Simulation summary

crystal	space group	case	measured	method	remark	calculated min. direct gap [eV]
trigonal GaAl2N3	P3m1, No. 156	-	GaAl2N3 (alloy, P63mc): band gap = 4.87 eV (film, optical transmittance and reflectance)	HSE06@PBE	-	4.336
monoclinic Pb2GeSiO8	C2/m, No. 12	-	-	GGA-PBEsol	doubtful: the gap is so narrow that the bands may be crossed or inverted	0.095
monoclinic ordered In0.25Al0.75N	Cm, No. 8	-1% [001] uniaxial strain	-	HSE06@PBE	-	3.527
MoWO6	P4mm	-1.2% uniaxial strain along [110]	-	HSE06@PBE	doubtful: the cells may differ in a second way, such as a distortion that only some of them made, so their differences needn't come from the stated change	1.369